{"formula": "willemite (Zn2SiO4)", "xc": "PBE+D3", "volume per atom [A^3/atom]": 12.7, "experiment": "volume 12.42 Å³/atom (diffraction)"}
{"formula": "zinc blende BeSe", "xc": "r2SCANh", "volume per atom [A^3/atom]": 17.1}
{"formula": "CsH2PO4", "sg": "P21/m", "xc": "HSE06+D3", "volume per atom [A^3/atom]": 14.1, "experiment": "volume 14.67 Å³/atom (diffraction)"}
{"formula": "L12-ordered Mn3Ir", "xc": "PET-OMATPES (a learned potential that was trained on r2SCAN), at its own relaxed structure and not DFT's", "volume per atom [A^3/atom]": 13.9}
{"formula": "cobalt boride (CoB)", "sg": "Pnma", "xc": "r2SCAN+D4", "volume per atom [A^3/atom]": 7.5, "experiment": "volume 7.86 Å³/atom (diffraction)"}
{"formula": "ThOSe", "sg": "P4/nmm", "xc": "HSE06+D3", "volume per atom [A^3/atom]": 18.3, "experiment": "volume 18.88 Å³/atom (100 K, diffraction)"}
{"formula": "cerium cobalt boride (CeCo3B2)", "sg": "P6/mmm", "xc": "AM05", "volume per atom [A^3/atom]": 10.6, "experiment": "volume 11.23 Å³/atom (diffraction)"}
{"formula": "Nd3Ga3Ge2O10S3", "sg": "P-62c", "xc": "B3LYP", "volume per atom [A^3/atom]": 15.9}